DFT results

Q: What does GW (G0W0@PBEsol) give for zirconium titanate in I-4m2 (+2% (001) biaxial strain)?
A: The theoretical E_g (direct) is 4.165 eV.
In experiments on unstrained ZrTiO4 (alloy, Pbcn), the band gap is 3.65 eV (diffuse reflectance at room temperature).

Task: estimate the HSE06@PBE result for rock-salt KBr in Fm-3m.
Answer: theoretical E_gap 5.5 eV
When it is measured, the band gap is 7.4 eV.

Task: estimate the r2SCAN+rVV10 result for the hafnium titanium silicide HfTiSi4 in Amm2 (-0.75% axial strain in the [100] direction).
Answer: DOS within ~0.2 eV of E_F 0.212 states/eV per atom

Task: estimate the DFT-LDA result for the silver copper oxide AgCuO4 in Imma (uniaxial strain ∥ [010]: +2%, transverse dimensions constant).
Answer: magnetic moment 0.0 μB/atom

Task: estimate the r²SCAN result for 3C-silicon carbide (uniaxial strain ∥ [110]: +3%, transverse dimensions constant).
Answer: theoretical E_g (direct) 4.757 eV
In experiments on unstrained SiC (cubic, F-43m), the smallest direct gap is 6.0 eV (300 K).

Q: What does rVV10 give for TaWSSe3 in P3m1 (-1.2% (11-20) biaxial strain)?
A: The DOS within ~0.2 eV of E_F is 0.432 states/eV per atom, the E(ε) − E(0) is 2.265 meV/atom and the mean in-plane stress σ_∥ (positive = tensile) is -1.438 GPa.

Task: estimate the HSE06@PBE result for the palladium zinc phosphide PdZnP4 in Pc (-2% axial strain in the [001] direction).
Answer: theoretical E_g (direct) 1.378 eV

Task: estimate the r²SCAN result for brownmillerite-type Sr2In2O5 (+1.6% axial strain in the [100] direction).
Answer: E(ε) − E(0) 1.158 meV/atom and longitudinal stress in uniaxial tension (+) or compression (−) 1.668 GPa

Task: estimate the GGA-PBE result for lutetium niobate in Cmmm.
Answer: cell volume per atom 13 A^3/atom

Q: What does Vashishta (force field) give for zinc-blende InP in F-43m (-0.5% uniaxial strain along [110]) (remark: without LO-TO splitting)?
A: The top zone-centre optical mode is 322 cm^-1.
Experiment gives unstrained InP (zinc blende, F-43m) a highest zone-centre phonon of 302 cm⁻¹ (confocal micro-Raman).

Q: What does LDA (VWN) give for the chromium vanadium sulfide CrVS4 in P-6m2 (-1.5% (0001) biaxial strain)?
A: The DOS within ~0.2 eV of E_F is 0.483 states/eV per atom and the largest atomic spin magnetic moment is 0.000 μB.

Task: estimate the GGA-PBEsol result for 4H-zinc sulphide.
Answer: lowest q = 0 optical phonon frequency ν_opt (minus sign if imaginary) 56.88 cm^-1

Q: What does PET-OMat-S (machine-learned potential) give for In2AlP2As in P3m1?
A: The C44 is 28.36 GPa.

Q: What does GGA-PBEsol give for alpha-CTa2 in P-3m1?
A: The c-axis resistivity scaling figure of merit (ρ_0λ) is 20.57 10⁻¹⁶ Ω m², the Hill-averaged Poisson ratio is 0.271, the longitudinal acoustic velocity (polycrystalline average) is 5.572 km/s, the transverse sound velocity v_t of the polycrystalline aggregate is 3.125 km/s and the θ_D from the mean sound velocity is 433.4 K.

Q: What does r²SCAN give for the Mo-Ir compound MoIr in P-6m2?
A: The DOS within ~0.2 eV of E_F is 0.735 states/eV per atom and the mean Fermi velocity ⟨v_F⟩ is 6.091 10⁵ m/s.

Task: estimate the GGA-PBEsol result for the zirconium cobalt aluminum antimonide Zr6CoAlSb in P-62c.
Answer: density 6.921 g/cc, avg. NN distance r_NN 2.771 Å, a-axis length 7.831 Å and cell length c 6.823 Å